Computed values

1. InNiSb (F-43m), neutral In vacancy, 24-atom cell: SG4 (remark: doubtful) DOS within ~0.4 eV of EF 0.422 states/eV per atom
2. Mg₈Ru₄AlIn₃ (Imm2): DFT (PBEsol) DOS within ~0.4 eV of EF 0.544 states/eV per atom, ΔE_mix vs. P63/mmc Mg₂RuIn and P63/mmc Mg₂RuAl 5.876 meV atom⁻¹
3. MgSc₂TaN₄ (P2/m), W at the Ta position, 1 in 4: r2SCAN+SOC DOS within ~0.4 eV of EF 0.166 states/eV per atom
4. BaFe₂Ga₅ (C2/m): HSE06 hybrid DFT DOS within ~0.4 eV of EF 0.331 states/eV per atom, spin polarization P close to the Fermi level -16.04 %, largest single-site spin moment (m_max) 2.909 Bohr magnetons
5. TaAlCo2Cu2 (Imm2): HSE06 hybrid DFT DOS within ~0.4 eV of EF 0.272 states/eV per atom
6. Hf₄RhCu (P4/mmm): SG4 DOS within ~0.4 eV of EF 0.724 states/eV per atom
7. Si₃CGe₂ (P3m1), neutral Ge-site vacancy (site 2 of 2), 24-atom cell: GFN1-xTB (tight binding) DOS within ~0.4 eV of EF 0.338 states/eV per atom
8. MgHf₃Pd₄ (P4/mmm): DFT-LDA DOS within ~0.4 eV of EF 0.835 states/eV per atom
9. ReB2-type WB₂ (P6₃/mmc), S at the B position, 1 in 16: r2SCAN meta-GGA DOS within ~0.4 eV of EF 0.230 states/eV per atom
10. MnTi₃C₂As₂ (P3m1): DFT (PBEsol) DOS within ~0.4 eV of EF 0.461 states/eV per atom, spin polarization P close to the Fermi level 4.48 %, largest single-site spin moment (m_max) 1.533 Bohr magnetons
11. WC-type NbN, Ru at the Nb position, 1 in 18: r2SCAN+SOC DOS within ~0.4 eV of EF 0.145 states/eV per atom
12. ordered Hf₀.₂₅Zr₀.₇₅N (P6̄m2), neutral Hf-on-Zr antisite defect (site 2 of 2), 32-atom cell: DFT-LDA DOS within ~0.4 eV of EF 0.265 states/eV per atom
13. RuRhCoAl₃ (P4mm), Zn at the Al position (next to 4 Rh and 4 Ru), 1 in 12: HSE06 hybrid DFT DOS within ~0.4 eV of EF 0.247 states/eV per atom
14. W2V2S5Te3 (Pm), neutral W-on-V antisite (5-fold site), 24-atom cell: HSE06+D3(BJ) DOS within ~0.4 eV of EF 0.307 states/eV per atom
15. CoCrP₂ (Pmc2₁), neutral O in an interstitial position, 32-atom cell: r2SCAN meta-GGA DOS within ~0.4 eV of EF 0.424 states/eV per atom, spin polarization P close to the Fermi level -10.57 %, total magnetic moment per cell 11.32 Bohr magnetons, largest single-site spin moment (m_max) 1.908 Bohr magnetons
16. HfZr₃Ta₂N₆ (Cm), Cl at the N position (next to 2 Hf, 2 Ta and 2 Zr), 1 in 18: DFT (PBEsol) DOS within ~0.4 eV of EF 0.351 states/eV per atom
17. Sc₂NiAl₈ (P4/mmm), Zr at the Sc position, 1 in 8: rev-vdW-DF2 DOS within ~0.4 eV of EF 0.330 states/eV per atom
18. Fe₄CoNi₃B₄ (Amm2), neutral Ni-on-Fe antisite defect (next to 4 B, 1 Co, 3 Fe and 7 Ni), 36-atom cell: HSE06 hybrid DFT DOS within ~0.4 eV of EF 0.286 states/eV per atom, spin polarization P close to the Fermi level -30.59 %, total magnetic moment per cell 35.21 Bohr magnetons, largest single-site spin moment (m_max) 2.904 Bohr magnetons
19. Ta₄Ir₅Zn (P4/mmm), neutral Zn-site vacancy, 40-atom cell: DFT (PBEsol) DOS within ~0.4 eV of EF 0.763 states/eV per atom
20. TiNb3C2N2 (R3m), O substituting for C (next to 3 Nb and 3 Ti), 1 in 8: HSE06 hybrid DFT DOS within ~0.4 eV of EF 0.245 states/eV per atom
21. MgHf3N (Cmcm): r2SCAN+SOC DOS within ~0.4 eV of EF 0.556 states/eV per atom
22. Hf₈C₃N₄ (C2/m), Ge at the C position (site 1 of 2), 1 in 6: rev-vdW-DF2 DOS within ~0.4 eV of EF 0.260 states/eV per atom
23. TaRuRhGa (I-4m2): HISS DOS within ~0.4 eV of EF 0.203 states/eV per atom
24. PdNi₂Ag₃In₉ (P3m1), Mg at the Ag position (site 3 of 3), 1 in 9: DFT (PBEsol) DOS within ~0.4 eV of EF 0.320 states/eV per atom
25. Sr3AlO (Pm-3m): vdW-DF-cx DOS within ~0.4 eV of EF 0.696 states/eV per atom, G_Hill 25.82 GPa, modulus of elasticity (Hill average) 64.52 GPa, elastic constant C11 65.29 GPa, elastic constant C12 31.71 GPa, elastic constant C44 34.45 GPa
26. hcp Co (P6₃/mmc), substitutional Sn, 1 in 36: DFT (PBEsol) DOS within ~0.4 eV of EF 0.986 states/eV per atom, spin polarization P close to the Fermi level -45.54 %, largest single-site spin moment (m_max) 1.667 Bohr magnetons
27. SrPd₂Zn (C2/m), neutral Pd-on-Sr antisite defect (20-fold site), 36-atom cell: rev-vdW-DF2 DOS within ~0.4 eV of EF 0.318 states/eV per atom
28. La₆In₂Al (P31m), neutral In-site vacancy, 27-atom cell: AM05 DOS within ~0.4 eV of EF 1.270 states/eV per atom
29. HfRhNiSn (F4̄3m), neutral Hf-on-Ni antisite defect, 32-atom cell: rMS-RPBEl DOS within ~0.4 eV of EF 0.660 states/eV per atom
30. La₂Pd₆Al (P3̄m1): DFT (PBEsol) DOS within ~0.4 eV of EF 0.297 states/eV per atom
31. ZrTaC₂ (R3̄m): HSE03 DOS within ~0.4 eV of EF 0.218 states/eV per atom
32. TbTiSi (P4/nmm): r2SCAN+SOC (remark: doubtful) DOS within ~0.4 eV of EF 0.878 states/eV per atom, largest single-site spin moment (m_max) 6.000 Bohr magnetons, magnitude of the largest atomic orbital magnetic moment 0.377 Bohr magnetons; vs experimental value: ordered moment = 8.5 μB (for Tb, 2 K, neutron powder diffraction)